Simulation summary

Q: What does r²SCAN give for Ba4Hf3O10 (I4/mmm) (P = 2 GPa)?
A: The length of lattice vector a is 4.158 Å, the lattice parameter c is 30.01 Å, the crystal density is 7.968 g/cm3, the average nearest-neighbor distance is 2.242 Å, the smallest first-neighbour distance of barium is 2.625 Å and the maximum first-shell bond length around barium is 2.951 Å.

In experiments on InS (Pnnm), the volume is 23.29 Å³/atom (diffraction).
Task: estimate the vdW-DF-C09 result for InS (C2/m).
Answer: average volume per atom 26.2 Å³ per atom

Q: What does r²SCAN give for K4SSe (P4/mmm)?
A: The average electron effective mass is 0.36 m0.

Task: estimate the TASK result for Ga2Al3O8 (C2/m) (biaxially strained by -2% in the (010) plane).
Answer: electronic DOS in a window of about ±0.4 eV centered on the Fermi energy 0.352 states/eV per atom

Task: estimate the WC result for La2PtAu (R3m).
Answer: average volume per atom 27.7 Å³ per atom

Task: estimate the GGA-PBEsol result for AgRhS2 (R-3m).
Answer: calculated band gap E_g 0.59 eV

Q: What does HSE give for ScZr3 (P4/mmm)?
A: The average volume per atom is 23.8 Å³ per atom.

Q: What does GGA-PBEsol give for Ca2BiSbO6 (R-3)?
A: The average volume per atom is 14.0 Å³ per atom.

Task: estimate the GGA-PBEsol result for Al2AsSb (R3m).
Answer: C13 33.09 GPa, C33 120.0 GPa, C44 29.00 GPa, ν (Hill average) 0.271, empirically estimated Vickers hardness 4.968 GPa and polycrystalline longitudinal sound velocity 5.119 km/s

Q: What does GGA-PBEsol give for SrMg2Au (Cmcm)?
A: The electronic DOS in a window of about ±0.2 eV centered on the Fermi energy is 0.587 states/eV per atom, the arithmetic mean of the Voigt and Reuss shear moduli is 22.02 GPa, the polycrystalline Young's modulus (Hill) is 55.74 GPa, the ν (Hill average) is 0.266, the polycrystalline longitudinal sound velocity is 3.561 km/s and the transverse sound velocity v_t of the polycrystalline aggregate is 2.011 km/s.

Task: estimate the HSE result for TiNbAu (P4/nmm) (P = 16 GPa) (remark: without LO-TO splitting).
Answer: highest phonon wavenumber at q = 0 (without LO–TO splitting) 299 cm⁻¹

Task: estimate the GGA-PBEsol result for BaZrO3 (barium zirconium oxide) (I4/mcm) (biaxially strained by -3% in the (001) plane).
Answer: (001) out-of-plane strain 2.027 %

When CsF (Fm-3m) is measured, the volume is 27.11 Å³/atom (diffraction).
Q: What does GGA-PBEsol give for rock-salt caesium fluoride?
A: The average volume per atom is 26.3 Å³ per atom.

Q: What does PET-OMAD-S+D3(BJ) (machine-learned potential) give for K4BrCl3 (Imm2)?
A: The highest Gamma-point phonon wavenumber of the calculated cell is 173.8 cm⁻¹ and the mixing enthalpy with respect to P63/mmc KCl and P63/mmc KBr is 3.313 meV atom⁻¹.

Q: What does LDA give for Ca3InO (Pm-3m) (P = 2 GPa)?
A: The average volume per atom is 20.9 Å³ per atom.

Task: estimate the r2SCAN+D3(BJ) result for LiAlO2 (I-42d) (remark: without LO-TO splitting).
Answer: highest phonon wavenumber at q = 0 (without LO–TO splitting) 781 cm⁻¹